Computed values

NbRu₂TiO₈ in No. 65 by r²SCAN (remark: doubtful: differences from other cells or methods may come from unequal k-meshes, smearings or other settings) => maximum atom-resolved spin moment 0.893 Bohr magnetons
CuCs₂F₆ in No. 225, -3% (001) biaxial strain by GGA-PBEsol => maximum atom-resolved spin moment 0.445 Bohr magnetons, mean in-plane stress (negative in compression) -0.533 GPa
Ni₄CaO₈ in No. 166, -1.2% (0001) biaxial strain by GGA-PBE => maximum atom-resolved spin moment 1.270 Bohr magnetons, energy relative to the unstrained structure 3.513 meV atom⁻¹, mean in-plane stress (negative in compression) -3.395 GPa
Ni2Al2Si in P63/mmc by GGA-PBE => maximum atom-resolved spin moment 0.000 Bohr magnetons
MnS in No. 166, -0.8% (0001) biaxial strain by GGA-PBEsol => maximum atom-resolved spin moment 4.023 Bohr magnetons, energy relative to the unstrained structure 1.049 meV atom⁻¹, mean in-plane stress (negative in compression) -1.148 GPa; vs observed: unstrained MnS (Fm-3m): ordered moment 4.54 μB (for Mn, at 4.2 K, by neutron diffraction)
NbFeCaPbO₆ in No. 216 by LAK (remark: not the ground state) => maximum atom-resolved spin moment 4.180 Bohr magnetons
CoKP₂O₇ in No. 2 by PBE+U => maximum atom-resolved spin moment 3.090 Bohr magnetons
MnNa₂Cl₄ in No. 55, under uniaxial strain of +3% in the [001] direction by r²SCAN => maximum atom-resolved spin moment 4.448 Bohr magnetons